Crystal  Space group  Case  Method  Result  experiment
monoclinic Al2Cs2As2S  C2/m, no. 12  at a pressure of 8 GPa  HSE06  length of lattice vector a 12.62 Å; lattice parameter b 3.879 Å; c 8.440 Å; crystallographic density Dx 4.827 g/cm3; mean NN distance 2.571 Å; distance from arsenic to the closest atom in its first coordination shell 2.425 Å  -
tetragonal MgNaSb  P4/nmm, no. 129  -  r2SCAN  length of lattice vector a 4.644 Å; c 7.622 Å; crystallographic density Dx 3.415 g/cm3; mean NN distance 2.987 Å  a = 4.653, c = 7.64 Å (diffraction)
Pt2AgAu  P2/m  +1% biaxial strain in the (001) plane  r2SCAN  length of lattice vector a 4.910 Å; lattice parameter b 2.831 Å; c 4.966 Å; crystallographic density Dx 17.69 g/cm3; mean NN distance 2.831 Å; distance from silver to the closest atom in its first coordination shell 2.831 Å  -
orthorhombic Ca2TeF2  Fmmm, no. 69  -  r2SCAN  length of lattice vector a 5.594 Å; lattice parameter b 5.599 Å; c 12.45 Å; crystallographic density Dx 4.185 g/cm3; mean NN distance 2.547 Å; mean separation ⟨d⟩ between tellurium and its 20 closest neighbors 3.610 Å  -